Crystal	Space group	System	Method	Remark	Volume [Å³/atom]	measured
rock-salt ScN	Fm-3m	-1.6% uniaxial strain along [110]	DFT (LDA)	-	10.8	unstrained ScN (Fm-3m): volume = 10.94 Å³/atom (diffraction)
orthorhombic Al2Mg3Pd3	#25	-	PET-OMat-S (machine-learned potential)	-	16.5	-
InGaS3	R3c	-	SevenNet-l3i5+D3(BJ) (machine-learned potential)	-	20.3	-
tetragonal ordered Hf0.5Ti0.5Se2	#115	-	PET-OMAD-S (machine-learned potential)	-	21.9	-
monoclinic AlScSi2O7	#5	under biaxial strain of +1.5% in the (100) plane	SevenNet-l3i5 (machine-learned potential)	-	10.9	-
MnNbC2	Amm2	-	PET-OMat-S (machine-learned potential)	-	9.6	-
W2S3Se	P21/m	-	PBE+D3(BJ)	-	18.0	-
monoclinic ordered AlTa0.5Nb0.5O4	#8	under biaxial strain of +1.2% in the (010) plane	SevenNet-l3i5 (machine-learned potential)	-	12.4	-
rhombohedral ordered Si2.5Ge0.5C2	#160	pressure: 12 GPa	GFN1-xTB (tight binding)	doubtful: it relaxed to a cell whose proportions differ from the given one's by over 8%	12.3	-
tetragonal BiAgO2	#99	-	DFT-PBEsol	-	14.9	-
rock salt HfN	-	under biaxial strain of -1.5% in the (001) plane	SCAN	-	11.1	unstrained HfN (Fm-3m): volume = 11.53 Å³/atom (diffraction)
MoSSe	P-6m2	-0.8% biaxial strain in the (0001) plane	PBE+D3(BJ)	-	18.2	-